{"compound": "CF5NS2", "space_group": "P-1", "system": "at a pressure of 1.5 GPa", "method": "PET-OMAD-S+D3(BJ) (machine-learned potential)", "volume per atom [Å³/atom]": 13.4, "experimental value": "CF5NS2 (P-1) at ambient pressure: volume 15.72 Å³/atom (diffraction)"}
{"compound": "CH7N7O4", "space_group": "Pc", "system": "at 3 GPa", "method": "rVV10", "volume per atom [Å³/atom]": 8.1, "experimental value": "CH7N7O4 (Pc) at ambient pressure: volume 9.59 Å³/atom (293 K, diffraction)"}
{"compound": "ordered BaIn2.5Al1.5", "space_group": "P-4m2", "system": "at a pressure of 1 GPa", "method": "DFT-r2SCAN", "volume per atom [Å³/atom]": 26.9}
{"compound": "InGeP", "space_group": "P63mc", "method": "BEEF-vdW", "remark": "doubtful: it relaxed to a cell whose proportions differ from the given one's by over 8%", "volume per atom [Å³/atom]": 24.1}
{"compound": "MoRh3Al2", "space_group": "P4/mmm", "system": "+1.5% uniaxial strain along [001]", "method": "DFT-r2SCAN", "volume per atom [Å³/atom]": 13.7}
{"compound": "intermetallic LaIrPd", "space_group": "Imma", "method": "DFT-PBEsol", "volume per atom [Å³/atom]": 18.8}
{"compound": "tin sulfide Sn3S", "space_group": "Pmm2", "system": "(001) plane strained biaxially by +2%", "method": "DFT-PBEsol", "volume per atom [Å³/atom]": 26.6}
{"compound": "uranium copper phosphide UCuP2", "space_group": "I4/mmm", "system": "(001) plane strained biaxially by +1.5%", "method": "DFT-PBEsol", "volume per atom [Å³/atom]": 15.9}